We ran DFT (r2SCAN) on cubic Sc2InS4 (space group Fd-3m, no. 227) and found that its ratio of the second-greatest to the greatest of the three principal plasma energies is 1, its share of sunlight that a flat surface absorbs is 76 %, its transmittance of daylight through a film 10 nm thick is 86 %, its plasmonic quality −ε1/ε2 at 633 nm is 0.00, its reflectance at 633 nm is 14 % and its contrast of the reflectance between polarisations at 633 nm is 0 points.
Measurements on CoO2 (Cm) find a volume of 10.12 Å³/atom (diffraction). We ran DFT (r2SCAN) on orthorhombic CoO2 (space group Pbcn, no. 60) and found that its volume is 8.4 Å³ per atom.
We ran r2SCAN+U on CuPtO2 (space group I-4m2) and found that its bulk modulus is 181 GPa.
When Sr2Sn2V4WMoO22 (space group P1) is calculated with r2SCAN, static, by perturbation theory, the largest static d for like polarisations is 8.50 pm/V and the powder-averaged static d is 5.81 pm/V.
In the lab, ZnGeAs2 (I-42d) shows a density of 5.26 g/cm³ (298 K, pycnometry). When ZnGeAs2 (space group P-42c) is calculated with r2SCAN+rVV10, the density is 5.37 g/cm³, the energy above competing phases is 14 meV/atom, the cohesive energy is 3.17 eV/atom and the states at Fermi level is 0.01 per eV per atom.
We ran r2SCAN+rVV10 on HgCd4Te5 (space group R3m) and found that its net moment is 0.00 μB per atom.
As measured, SrSi2 (I41/amd) has a formation enthalpy of -120.9 kJ/mol (298 K, Knudsen effusion mass spectrometry and weight loss). When hexagonal SrSi2 (space group P63/mmc, no. 194) is calculated with DFT (r2SCAN), the energy of formation is -0.39 eV per atom.
When tetragonal Ag2HgSnS4 (space group I-42m, no. 121) is calculated with r2SCAN+rVV10, the bulk modulus is 61 GPa.
We ran r2SCAN+rVV10 on trigonal InSn4Sb7 (space group P-3m1, no. 164) and found that its mean ε2 of the transitions between bands from 800 to 2500 nm is 59.9, its mean absorption of a small sphere in water from 700 to 1350 nm is 1.7 μm² per μm³ and its mean absorption of a small sphere in water from 400 to 700 nm is 5.6 μm² per μm³.
We ran DFT (r2SCAN) on cubic AlTi2O4 (space group Fd-3m, no. 227) and found that its mean absorption of a small sphere in water from 700 to 1350 nm is 13.6 μm² per μm³ and its mean absorption of a small sphere in water from 400 to 700 nm is 37.8 μm² per μm³.
We ran hybrid DFT (HSE06) on tetragonal ZnGa2SnN4 (space group P-42m, no. 111) and found that its calculated band gap is 1.86 eV.
We ran r2SCAN+rVV10 on CsYFeS3 (space group Cmcm) and found that its calculated band gap is 0.31 eV.
We ran DFT (r2SCAN) on trigonal DyLuZn2Ga2 (space group P3m1, no. 156) and found that its shear modulus is 68 GPa and its Young's modulus is 161 GPa.
When monoclinic Cs2RbTa3O6(BO3)2 (space group Cm, no. 8) is calculated with PBE0, the calculated least direct gap is 5.33 eV, the calculated band gap with spin-orbit coupling is 5.10 eV and the density is 6.70 g/cm³.
When orthorhombic BiAsSe3 (1 0 1) (space group Pnma, no. 62) is calculated with r2SCAN+rVV10 (remark: perhaps lowered by a distortion), the surface energy is 0.24 J/m².
We ran DFT (r2SCAN) on the (211) surface of Ta2WTc (space group Fm-3m) and found that its surface energy is 3.42 J/m².
When L10 NiPd is calculated with DFT (r2SCAN), the net moment is 0.60 μB per atom.
We ran DFT (r2SCAN) on trigonal Li3Pd2CuH9 (space group P-3m1, no. 164) and found that its density is 4.18 g/cm³, its energy above competing phases is 38 meV/atom, its cohesive energy is 2.76 eV/atom and its states at Fermi level is 0.11 per eV per atom.
When MgSc3CrZr3N8 (space group R-3m) is calculated with DFT (r2SCAN), the density is 5.50 g/cm³, the cohesive energy is 6.36 eV/atom and the states at Fermi level is 0.155 per eV per atom.
We ran DFT (r2SCAN) on orthorhombic FeCo2Ni3Pt3 (3 1 0) (space group Imm2, no. 44) and found that its surface energy is 1.91 J/m².
We ran DFT (r2SCAN) on tetragonal Sr4Ta3VO12 (space group P4/mnc, no. 128) and found that its volume is 12.8 Å³ per atom.
When cubic CsSrAsO3 (space group P213, no. 198) is calculated with DFT (r2SCAN), the net moment is 0.00 μB per atom.
We ran DFT (PBEsol) on tetragonal Sc2Al5Si (1 1 3) (space group P4/mmm, no. 123) and found that its work function is 4.10 eV.
When cubic KBi3 (space group Pm-3m, no. 221) is calculated with anisotropic Eliashberg theory in PBEsol, with spin-orbit coupling, the superconducting temperature by anisotropic Eliashberg theory, with spin-orbit coupling is 9.0 K.